Compound & Symmetry & experiment & Functional & Result \\
\hline
Bi2MnTe4 & R-3m & a = 4.309, c = 40.679 Å (10 K, neutron powder diffraction) & HSEsol & unit-cell parameter a 4.293 Å; unit cell dimension c 40.991 Å \\
inverse spinel nickel ferrite & Imma, orthorhombic & - & PBE+U & unit-cell parameter a 5.997 Å; unit-cell edge length b 5.975 Å; unit cell dimension c 8.438 Å \\
jadarite (NaLiHSiB3O8) & - & - & SCAN & unit-cell parameter a 6.721 Å; unit-cell edge length b 13.769 Å; unit cell dimension c 7.642 Å; unit cell parameter beta 124.17 degrees \\
FeGa3 (iron trigallide) & P4_2/mnm, tetragonal & a = 6.263, c = 6.555 Å (tetragonal FeGa3 type, powder, X-ray diffraction) & r²SCAN & unit-cell parameter a 6.184 Å; unit cell dimension c 6.498 Å \\
SnP2S6 & R3, rhombohedral & a = 5.999, c = 19.424 Å (layered rhombohedral R3, hexagonal setting) & vdW-DF2 & unit-cell parameter a 6.254 Å; unit cell dimension c 20.222 Å \\
ZrO2 (zirconia) & P4_2/nmc, tetragonal & a = 5.11 Å (tetragonal, face-centred fluorite-type cell) & r²SCAN0 & unit-cell parameter a 3.581 Å; unit cell dimension c 5.180 Å \\
ZrIrSn & P-62c, hexagonal & a = 7.321, c = 7.322 Å (single crystal, single-crystal X-ray diffraction) & HSE06+D3 & unit-cell parameter a 7.245 Å; unit cell dimension c 7.213 Å \\
Na2ZnSn2S6 & Fdd2, orthorhombic & a = 12.951, b = 23.58, c = 7.285 Å (293 K, diffraction, on the paper's own axes) & HSE & unit-cell parameter a 13.045 Å; unit-cell edge length b 23.880 Å; unit cell dimension c 7.390 Å \\
Nd2Zr2O7 & Fd-3m & a = 10.661 Å (pyrochlore) & vdW-DF2 & unit-cell parameter a 10.933 Å \\
312 MAX phase Ti3GeC2 & - & a = 3.09, c = 17.76 Å & PBE0 & unit-cell parameter a 3.068 Å; unit cell dimension c 17.765 Å \\
CsCl-type TmCd & Pm-3m & a = 3.66 Å & PBE0 & unit-cell parameter a 3.686 Å \\
KAg2SbS3 & P-1 & - & GGA-PBE & unit-cell parameter a 6.879 Å; unit-cell edge length b 9.542 Å; unit cell dimension c 11.097 Å; lattice angle α 91.39 degrees; unit cell parameter beta 92.36 degrees; γ 89.98 degrees \\